Simulation summary

Task: estimate the HSE06 result for MgZnBe2Se4 in Pc.
Answer: calculated Eg (direct) 3.71 eV

Task: estimate the r2SCAN+rVV10 result for Ag5AuSc2Sb4S12 in P-1.
Answer: calculated Eg (direct) 1.54 eV

Q: What does HSE06 give for Ag2W5S12 in P2?
A: The calculated Eg (direct) is 2.04 eV and the calculated SOC-corrected band gap is 1.62 eV.

Task: estimate the HSE06 result for Ba6Ge2O in P2_1/c.
Answer: calculated Eg (direct) 0.35 eV and calculated SOC-corrected band gap 0.35 eV

Task: estimate the HSE06 result for Bi4Si3S12 in I-43d.
Answer: calculated Eg (direct) 2.54 eV and calculated SOC-corrected band gap 1.84 eV

Q: What does HSE06 give for Cu2HgSnTe3S in Cm?
A: The calculated Eg (direct) is 0.43 eV and the calculated SOC-corrected band gap is 0.23 eV.

Q: What does HSE06 give for CsCaSiTe3 in P-31m?
A: The calculated Eg (direct) is 2.73 eV and the calculated SOC-corrected band gap is 2.44 eV.

Task: estimate the HSE06 result for Ra2P2S6 in P31m.
Answer: calculated Eg (direct) 3.21 eV

Task: estimate the r2SCAN+U+rVV10 result for Ni5Mo2TeO14 in R3.
Answer: calculated Eg (direct) 2.56 eV and calculated SOC-corrected band gap 2.53 eV

Q: What does HSE06 give for Pb3HfO8 in P2?
A: The calculated Eg (direct) is 1.82 eV.

Q: What does HSE06 give for Zn2SnO4 in P4122?
A: The calculated Eg (direct) is 3.30 eV and the calculated SOC-corrected band gap is 3.30 eV.

Task: estimate the HSE06 result for Ca2ZnGeO5 in Pnma.
Answer: calculated Eg (direct) 3.58 eV

When SiC (3C, F-43m) is measured, the smallest direct gap is 5.8 eV (X5v-X1c critical point transition, assigned with band calculation, reflectivity).
Task: estimate the HSE06 result for carborundum in Aem2.
Answer: calculated Eg (direct) 3.78 eV

Q: What does HSE06 give for CsBa2AgHg2Te2Se2F2 in Cm?
A: The calculated Eg (direct) is 2.05 eV.

Q: What does HSE06 give for GeAs2Se in Pmc21?
A: The calculated Eg (direct) is 0.36 eV.

Task: estimate the HSE06 result for LaYI4Br2 in C2.
Answer: calculated Eg (direct) 4.40 eV, mass density 3.65 g/cc and ΔE vs. competing phases 16 meV atom⁻¹

Task: estimate the HSEsol result for NbOsSb in F-43m.
Answer: calculated Eg (direct) 2.24 eV, calculated SOC-corrected band gap 0.82 eV, mass density 11.66 g/cc and ΔE vs. competing phases -151 meV atom⁻¹

Task: estimate the HSE06 result for neodymium(III) iodate in P2_1/c (remark: 4f levels left out).
Answer: calculated Eg (direct) 4.91 eV and calculated SOC-corrected band gap 4.81 eV

Q: What does HSE06 give for HgCd2Te3 in Cc?
A: The calculated Eg (direct) is 1.01 eV.

Q: What does HSE06 give for Rb3Mg3CH3Cl8 in Pmm2?
A: The calculated Eg (direct) is 4.90 eV and the calculated SOC-corrected band gap is 4.63 eV.

Experimentally, MgTe (F-43m) has a band gap of 3.5 eV (quoted in the Experimental column of Table 1). Experimentally, MgTe (phase not stated) has a band gap of 3.6 eV.
Q: What does HSE06 give for magnesium telluride in R-3?
A: The calculated Eg (direct) is 3.37 eV and the calculated SOC-corrected band gap is 3.09 eV.

In experiments on GaTe (P63/mmc), the smallest direct gap is 1.45 eV (film, optical transmission). In experiments on GaTe (monoclinic, C2/m), the density is 5.44 g/cm³.
Q: What does HSE06+D3 give for hexagonal gallium monotelluride in P6_3/mmc?
A: The calculated Eg (direct) is 1.46 eV, the calculated SOC-corrected band gap is 0.48 eV, the mass density is 5.69 g/cc and the ΔE vs. competing phases is 7 meV atom⁻¹.

Q: What does HSE06 give for Ba3H2Si2O6 in P3?
A: The calculated Eg (direct) is 5.21 eV.

Task: estimate the HSE06 result for Rb2MgZn2Si2H12 in R-3m.
Answer: calculated Eg (direct) 3.88 eV

Task: estimate the HSEsol result for CsCuTe in Pmma.
Answer: calculated Eg (direct) 2.02 eV, calculated SOC-corrected band gap 1.98 eV, mass density 4.83 g/cc and ΔE vs. competing phases 72 meV atom⁻¹

Task: estimate the HSE06 result for Ra2BaTe3 in P-3m1.
Answer: calculated Eg (direct) 2.79 eV, calculated SOC-corrected band gap 2.18 eV, mass density 5.83 g/cc and ΔE vs. competing phases 2 meV atom⁻¹

Task: estimate the r2SCAN+rVV10 result for Rb2InAsTe in Pbcm.
Answer: calculated Eg (direct) 1.47 eV

Task: estimate the HSE06 result for Mg2Be6Te3Se5 in P1.
Answer: calculated Eg (direct) 3.61 eV

Q: What does HSE06 give for KMnS2 in Pnma?
A: The calculated Eg (direct) is 2.01 eV.

Task: estimate the r2SCAN result for TiV2O7 in C2.
Answer: calculated Eg (direct) 2.69 eV

Q: What does HSE06 give for Cs2BeTiS4 in Fddd?
A: The calculated Eg (direct) is 3.27 eV and the calculated SOC-corrected band gap is 3.27 eV.

Task: estimate the HSE06 result for Mg2CdS3 in Cmc2_1.
Answer: calculated Eg (direct) 3.69 eV, mass density 3.02 g/cc and ΔE vs. competing phases 8 meV atom⁻¹